{"formula": "B19 TiAu", "sg": "Pmma", "experimental value": "TiAu (Pm-3m): volume = 17.23 Å³/atom (diffraction)", "xc": "WC", "remark": "doubtful", "volume [Å³ per atom]": 16}
{"formula": "Mo2RhCu5", "sg": "Amm2, No. 38", "xc": "r²SCAN", "volume [Å³ per atom]": 13}
{"formula": "Sr3Pb3N2Bi2", "sg": "P-3m1, No. 164", "case": "2 + 2 superlattice", "xc": "PET-OMAD-S (machine-learned potential)", "volume [Å³ per atom]": 27}
{"formula": "Pt2Cu3Ag3", "sg": "R-3m, No. 166", "case": "2 + 2 superlattice", "xc": "PET-OMat-S (machine-learned potential)", "volume [Å³ per atom]": 15}
{"formula": "Ca2HfTiSb4", "sg": "P2/m", "case": "1 + 1 superlattice", "xc": "PET-OMat-S (machine-learned potential)", "volume [Å³ per atom]": 27}
{"formula": "YLuTa2N4", "sg": "P-3m1, No. 164", "case": "3 + 3 superlattice", "xc": "MACE-MPA-0 (machine-learned potential)", "volume [Å³ per atom]": 12}
{"formula": "RuAl2", "sg": "Pnma, No. 62", "xc": "r²SCAN", "volume [Å³ per atom]": 14}
{"formula": "Ta2Si (ditantalum silicide)", "sg": "I4/mcm, No. 140", "xc": "HSE06", "volume [Å³ per atom]": 16}
{"formula": "wurtzite magnesium sulfide", "sg": "P6_3mc, No. 186", "experimental value": "MgS (Fm-3m): volume = 17.61 Å³/atom (diffraction)", "xc": "PET-OMat-S (machine-learned potential)", "volume [Å³ per atom]": 23}
{"formula": "NbMo2Co3", "sg": "P-6m2, No. 187", "xc": "PBEsol", "volume [Å³ per atom]": 13}
{"formula": "ScSeF", "sg": "P4/nmm, No. 129", "xc": "PET-MAD-S 1.6 (machine-learned potential)", "volume [Å³ per atom]": 15}
{"formula": "V6RhGa", "sg": "Pm-3, No. 200", "xc": "PBEsol", "volume [Å³ per atom]": 13}
{"formula": "ScHfN2", "sg": "P4/mmm, No. 123", "xc": "r2SCAN-L", "volume [Å³ per atom]": 11}
{"formula": "CdSbP", "sg": "R3m, No. 160", "xc": "PET-OMat-S (machine-learned potential)", "volume [Å³ per atom]": 25}
{"formula": "Ga2Al2P3Sb", "sg": "P3m1, No. 156", "xc": "MACE-MPA-0 (machine-learned potential)", "volume [Å³ per atom]": 23}
{"formula": "Hf2C", "sg": "P-3m1, No. 164", "xc": "PBEsol", "volume [Å³ per atom]": 16}